Calculated properties

WCo$_3$Al$_2$ [P4/mmm, tetragonal] by DFT-r2SCAN -> a 2.740 Å, lattice parameter c 9.369 Å, theoretical density 9.785 g/cm3, ⟨d$_{NN}$⟩ 2.459 Å, shortest Co–neighbor distance in the first coordination shell 2.423 Å, longest Co bond length in the first coordination shell 2.925 Å
AuIrSe$_2$ [R$\bar{3}$m, rhombohedral] by PET-OMat-S (machine-learned potential) -> Hill shear modulus 28.39 GPa, Hill-averaged Young's modulus 77.25 GPa, single-crystal elastic constant C11 126.6 GPa, single-crystal elastic constant C12 51.55 GPa, single-crystal elastic constant C13 70.64 GPa, single-crystal elastic constant C33 237.4 GPa
Te [P3$_1$21, trigonal], P = 1.5 GPa by r2SCAN+D3(BJ) -> volume 32 A^3/atom; vs measured: Te (P3121) at ambient pressure: volume 33.94 Å³/atom (diffraction)
NiRh$_2$Ga$_3$ [P4/mmm, tetragonal] by BLYP -> enthalpy of formation -0.4 eV atom⁻¹